Computed values

| Crystal | Symmetry | Method | Volume [Å³/atom] | experiment |
|---|---|---|---|---|
| cubic Ca3YAs3 | No. 198 | r2SCAN | 24.9 | - |
| trigonal HfMnAs2 | No. 164 | r2SCAN | 19.0 | - |
| rhombohedral Sr4N2IF | No. 166 | r2SCAN | 22.8 | - |
| tetragonal Y2FeNi3P4 | No. 115 | r2SCAN | 14.3 | - |
| trigonal WMoTeSeS2 | No. 156 | r2SCAN+rVV10 | 20.4 | - |
| tetragonal MgMnSi4O10 | No. 130 | r2SCAN+U | 12.2 | - |
| orthorhombic FePd4Ag | No. 47 | r2SCAN | 14.9 | - |
| Sr2CuCl6 | P21/c | r2SCAN+rVV10 | 24.3 | - |
| hexagonal Li2Ca2BiSb | No. 187 | r2SCAN+rVV10 | 25.1 | - |
| monoclinic BaZn2H6 | No. 12 | r2SCAN | 12.5 | - |
| tetragonal Y4ZnGa3 | No. 123 | r2SCAN | 22.6 | - |
| monoclinic Rh3Pt7 | No. 12 | r2SCAN | 14.9 | - |
| monoclinic LiSr2Pb2 | No. 12 | r2SCAN | 32.3 | - |
| CsLiCd3O4 | Cm | r2SCAN | 16.0 | - |
| orthorhombic CaZnIn | No. 62 | r2SCAN | 23.6 | - |
| NaMn2O4 | Pnma | r2SCAN+U | 10.1 | - |
| trigonal K2NaAg3(CN)6 | No. 162 | r2SCAN | 19.8 | volume 20.51 Å³/atom (diffraction) |
| monoclinic V2Au | No. 12 | r2SCAN | 14.8 | - |
| InGa2Sn | Pmmn | r2SCAN | 22.9 | - |
| rhombohedral Mn2GaC | No. 166 | r2SCAN | 11.3 | - |
| trigonal CsTlNpF6 | No. 149 | r2SCAN+U | 25.2 | - |
| Li2TiOS2 | P21/c | r2SCAN | 16.9 | - |
| tetragonal BaIrAuGa2 | No. 123 | r2SCAN | 24.3 | - |
| TlAgGa2Cl8 | R-3 | r2SCAN+rVV10 | 25.5 | - |
| trigonal SrCaMg2Si2 | No. 164 | r2SCAN | 24.5 | - |
| monoclinic Sr5Ca2Bi5 | No. 12 | r2SCAN+rVV10 | 39.7 | - |
| orthorhombic Na2MnCl4 | No. 65 | r2SCAN+U+rVV10 | 23.6 | Na2MnCl4 (Pbam): volume 22.66 Å³/atom (diffraction) |
| cubic Cu3In7 | No. 229 | r2SCAN | 20.9 | - |
| monoclinic CrTi2S6 | No. 12 | r2SCAN+rVV10 | 19.2 | - |
| Ca2CuAl3 | P63/mmc | r2SCAN | 19.9 | - |
| C2H8N2O3Pt | P212121 | r2SCAN+rVV10 | 8.6 | volume 9.04 Å³/atom (298 K, diffraction) |
| tetragonal Mg2AgAu3 | No. 123 | r2SCAN | 17.4 | - |